tetragonal Sc₈Ag (I4/mmm, #139)
functional: r2SCAN meta-GGA
total magnetic moment per atom: 0.18 μB/atom

monoclinic TiPtCu₂Zn (P2₁/m, #11)
functional: r2SCAN meta-GGA
absorptive part of the interband relative permittivity at 0.5 eV: 44
absorptive part of the interband relative permittivity at 0.75 eV: 33
absorptive part of the interband relative permittivity at 1 eV: 38
absorptive part of the interband relative permittivity at 1.25 eV: 33
absorptive part of the interband relative permittivity at 1.5 eV: 29
absorptive part of the interband relative permittivity at 2 eV: 24

monoclinic K₃AsBr₆ (P2₁/c, #14)
functional: r2SCAN+rVV10
density-of-states mass of conduction electrons: 2.1 m0
effective density of states at the conduction band edge at 300 K: 7.9e+19 cm⁻³
energy offset of the second conduction band from the first: 0.00 eV
m_h: 5.6 m0
hole DOS effective mass: 6.3 m0
N_v at 300 K: 4e+20 cm⁻³

C10H20O2 (P21)
functional: r2SCAN+SOC
valence-band spin-splitting energy: 1 meV
spin-splitting energy ΔE (CB): 0.00 meV

orthorhombic CsCe₂Te₆ (Amm2, #38)
functional: r2SCAN+rVV10
magnetic polarization J: 0.021 T
Fermi-level spin polarization: 64 %

LaO2 (P-1)
functional: r2SCAN meta-GGA
electron effective mass m*: 9.40 m0

orthorhombic La₂PtAgGe₄ (Amm2, #38)
functional: r2SCAN meta-GGA
hyperbolic bandwidth: 0.00 eV
mean imaginary part of the interband dielectric function from 800 to 2500 nm: 40

orthorhombic V₂ReSi (Ama2, #40)
functional: r2SCAN meta-GGA
number of electrons in occupied 3d states per V atom: 4.0
E_F-referenced center of mass of the occupied V 3d partial DOS: -2.20 eV
number of electrons in occupied 5d states per Re atom: 6.1
E_F-referenced center of mass of the occupied Re 5d partial DOS: -3.38 eV
number of electrons in occupied 3p states per Si atom: 3.1
E_F-referenced center of mass of the occupied Si 3p partial DOS: -4.45 eV

YCu4In8 (I4/mmm)
functional: r2SCAN meta-GGA
d_NN(Cu–In): 2.79 Å
d_NN(Y–In): 3.21 Å

orthorhombic Y₄NiGe₈ (Pmm2, #25)
functional: r2SCAN meta-GGA
nickel electric field gradient (V_zz): 1.48 ×10²¹ V/m²
η_Q(Ni): 0.20
modulus of the nickel nuclear quadrupole coupling e²Qq/h: 5.78 MHz
position of the highest-frequency peak in the nickel NQR spectrum: 2.91 MHz

orthorhombic NaPtPaSe₃ (Cmcm, #63)
functional: r2SCAN shifted to the HSE06 gap
calculated E_onset − E_g: 0.23 eV
direct absorption onset at α = 10 μm⁻¹: 1.75 eV
α_direct at λ = 589 nm: 15 per μm
limiting efficiency of a 0.5-micrometre-thick solar cell based on the direct absorption spectrum: 26.6 %

hexagonal YMgAu (P6̄2m, #189)
functional: r2SCAN meta-GGA
number of electrons in occupied 4d states per Y atom: 2.3
E_F-referenced center of mass of the occupied Y 4d partial DOS: -2.02 eV
number of electrons in occupied 5d states per Au atom: 9.6
E_F-referenced center of mass of the occupied Au 5d partial DOS: -5.13 eV

Sr2NiGa3Ge4 (P-4m2)
functional: r2SCAN meta-GGA
absorptive part of the interband relative permittivity at 3 eV: 17
absorptive part of the interband relative permittivity at 5 eV: 7.8

tetragonal Ba₂Cu₃O₄I₂ (I4/mmm, #139)
functional: r2SCAN meta-GGA
total magnetic moment per atom: 0.08 μB/atom

trigonal CsCuSnF₆ (P312, #149)
functional: HSE06 hybrid DFT
calculated bandgap energy: 2.39 eV

tetragonal Y₂AuIn (P4/mmm, #123)
functional: r2SCAN meta-GGA
density of states at the Fermi level: 0.57 per eV per atom

monoclinic Tl₂HfI₄Br₂ (C2/m, #12)
functional: r2SCAN+rVV10
mean Bader effective charge Q_B of Tl: 0.70 e
mean Bader effective charge Q_B of Hf: 2.17 e
mean Bader effective charge Q_B of I: -0.57 e
mean Bader effective charge Q_B of Br: -0.65 e

orthorhombic Nb₂Ni₃B₂ (Cmmm, #65)
functional: r2SCAN meta-GGA
⟨V_Bader⟩(Nb): 11.8 Å³
⟨V_Bader⟩(Ni): 12.2 Å³
⟨V_Bader⟩(B): 8.6 Å³

triclinic C₁₀H₉O₃N₂Cl·H₂O (P1, #1)
functional: r2SCAN+rVV10
d_NN(H–O): 0.98 Å
d_NN(H–N): 1.02 Å
d_NN(C–H): 1.08 Å
d_NN(C–O): 1.23 Å
d_NN(C–N): 1.28 Å
nearest-neighbour spacing d(C–C): 1.38 Å

triclinic C₇H₂BrF₄NO (P1̄, #2)
functional: r2SCAN+rVV10 shifted to the HSE06 gap
n_∞: 1.85
high-frequency dielectric constant ε_∞: 3.43
n at 589 nm: 1.94
long-wavelength birefringence: 0.719
optical birefringence at 589 nm: 0.876
direct absorption onset at α = 1 μm⁻¹: 3.81 eV

rhombohedral OsCl₃ (R3̄m, #166)
functional: r2SCAN+rVV10
cohesive energy with SOC: 3.63 eV per atom

monoclinic La₆Pt₂AsSe₃ (C2/m, #12)
functional: r2SCAN+rVV10
⟨V_Bader⟩(La): 22.8 Å³
⟨V_Bader⟩(Pt): 34.4 Å³
⟨V_Bader⟩(As): 34.2 Å³
⟨V_Bader⟩(Se): 33.9 Å³

KLi2SbCl6 (R-3)
functional: r2SCAN+rVV10
density-of-states mass of conduction electrons: 1.7 m0
effective density of states at the conduction band edge at 300 K: 5.7e+19 cm⁻³
energy offset of the second conduction band from the first: 0.48 eV
m_h: 5.6 m0
hole DOS effective mass: 13 m0
N_v at 300 K: 1.2e+21 cm⁻³

monoclinic Ca₄Cu₂Au₅ (P2/m, #10)
functional: r2SCAN meta-GGA
average volume per atom: 21.9 Å³/atom

Zr2Ir3Si5 (Ibam)
functional: r2SCAN meta-GGA
elastic modulus c11: 326 GPa
elastic modulus c12: 163 GPa
elastic modulus c13: 135 GPa
elastic modulus c22: 360 GPa
elastic modulus c23: 127 GPa
elastic modulus c33: 280 GPa

triclinic Sr₂CoWO₆ (P1̄, #2)
functional: r2SCAN+U
largest magnetic moment from the spin density integrated over an atomic sphere: 2.62 Bohr magnetons
measured: Sr2CoWO6 (P21/c): ordered moment = 2.35 μB (powder, for Co, 4 K, neutron diffraction)

orthorhombic Pd₃Se₂ (Cmcm, #63)
functional: r2SCAN meta-GGA
elastic modulus c11: 158 GPa
elastic modulus c12: 102 GPa
elastic modulus c13: 111 GPa
elastic modulus c22: 172 GPa
elastic modulus c23: 105 GPa
elastic modulus c33: 194 GPa

RaLa2Cr2TiO9 (Cmmm)
functional: r2SCAN+U
mean Bader effective charge Q_B of Ra: 1.60 e
mean Bader effective charge Q_B of La: 2.17 e
mean Bader effective charge Q_B of Cr: 1.87 e
mean Bader effective charge Q_B of Ti: 2.35 e
mean Bader effective charge Q_B of O: -1.34 e

C12H9BrClN3O3 (Cc)
functional: HSE06 hybrid DFT
calculated lowest direct bandgap: 3.36 eV
calculated band gap in the presence of spin-orbit coupling: 3.36 eV

monoclinic CsCrP₂Se₆S (C2, #5)
functional: r2SCAN+rVV10
number of electrons in occupied 5p states per Cs atom: 6.0
normalized first moment of the occupied Cs 5p projected density of states about the VBM: -7.82 eV
number of electrons in occupied 3d states per Cr atom: 4.7
normalized first moment of the occupied Cr 3d projected density of states about the VBM: -1.77 eV
number of electrons in occupied 3p states per P atom: 2.9
number of electrons in occupied 4p states per Se atom: 4.5

tetragonal Cu₄FeS₄ (I4̄2m, #121)
functional: r2SCAN meta-GGA
d_NN(Fe–S): 2.28 Å
d_NN(Cu–S): 2.29 Å

monoclinic LaPdScS₃ (P2₁/m, #11)
functional: r2SCAN meta-GGA
elastic modulus c11: 104 GPa
elastic modulus c12: 54.3 GPa
elastic modulus c13: 78.2 GPa
elastic modulus c22: 166 GPa
elastic modulus c23: 65.7 GPa
elastic modulus c33: 98.7 GPa